We ran DFT (r2SCAN) on a film, in (111) orientation, of Ni₃Fe (about 8 Å thick, with Pt for the outermost Ni) and found that its work function is 5.28 eV. We ran DFT-PBE on K₂PtC₂ (P3̄m1) and found that its formation energy is -0.16 eV/atom. We ran DFT-PBEsol on a (110) slab of rock-salt tin selenide (4.2 Å film) and found that its ionization energy is 4.78 eV. In experiments on SnSe (orthorhombic (GeS-type, Pnma)), the ionisation energy is 4.92 eV ((100) face, XPS secondary cut-off). When a (112̄0) slab of SnGeSeTe (R3m) (8.5 Å film) is calculated with HSE06@PBE, the ionization energy is 5.01 eV. When a (001) slab of pyrite-type copper diselenide (9.1 Å film) is calculated with DFT-PBE, the work function is 5.03 eV. We ran DFT-PBEsol on the (100) surface of AuSn2 (Pbca) (10.4 Å film) and found that its density of states within about 0.2 eV of the Fermi level is 0.428 states/eV per atom. When a neutral Sn-on-Ge antisite in GeSiCSn (P3m1) (36-atom cell) is calculated with DFT-PBEsol, the density of states within about 0.4 eV of the Fermi level is 0.113 states/eV per atom. When Hf2Zr2CN3 (R3m) is calculated with PET-OMat-S (machine-learned potential) (remark: without LO-TO splitting), the highest zone-center phonon frequency is 596 cm-1. When a (100) slab of Hf₂TiN₃ (C2/m) (13.2 Å film) is calculated with DFT-PBEsol, the work function is 2.57 eV. We ran HSE06@PBE on MoSBr (F4̄3m) and found that its calculated widest gap near the Fermi level is 1.710 eV and its calculated gap between filled and empty levels is 1.710 eV. We ran DFT (r2SCAN) on a film, in (110) orientation, of lithium zinc phosphide (about 14 Å thick, with In for the outermost Li) and found that its ionization energy is 4.11 eV. When Hf₃ZrTi₂N₆ (Pm) is calculated with PET-OMat-S (machine-learned potential), the bulk modulus is 248 GPa.